Simulation summary

Crystal & Space group & System & expt. & Functional & Remark & Result \\
\hline
Rh3Pt5 & I4/mmm & neutral Pt vacancy (next to 6 Pt and 6 Rh), 32-atom cell, Rh-rich & - & DFT (PBEsol) & - & formation energy 1.4 eV \\
NbPtSi & Pnma & - & - & HISS & - & density of states within about 0.4 eV of the Fermi level 0.394 states/eV per atom \\
TiWMoAl & F-43m & neutral W monovacancy (V(W)), 32-atom cell & - & optB86b-vdW & - & density of states within about 0.4 eV of the Fermi level 0.808 states/eV per atom \\
CrSeI & Pmmn & - & - & r2SCAN+rVV10 & - & lattice constant a 3.779 Å; lattice constant b 4.994 Å; lattice constant c 8.717 Å; density 5.206 g/cm³; mean distance to the nearest neighbour 2.593 Å; mean spacing of the layers 8.717 Å \\
CrSiTe3 & R-3 & - & ordered moment 2.8 μB (rhombohedral van der Waals layered, single crystal, for Cr, 2 K, isothermal magnetization) & rev-vdW-DF2 & - & largest spin moment on one atom 3.023 μB \\
BaCa2Mg2In2 & R-3m & - & - & AM05 & doubtful: it includes the strain energy of another functional's geometry & formation energy -0.3 eV per atom \\
Ba4Bi2O & P21/m & neutral O monovacancy (V(O)), 28-atom cell & - & r2SCAN+D3(BJ) & doubtful & net spin moment of the cell 0.250 μB; largest spin moment on one atom 0.048 μB \\
MnIn2GeO6 & R3 & substitutional Sb impurity at the Mn site (Sb(Mn)), 1 in 4 & - & DFT (LDA) & doubtful: it includes the strain energy of another functional's geometry & substitution energy 3.1 eV \\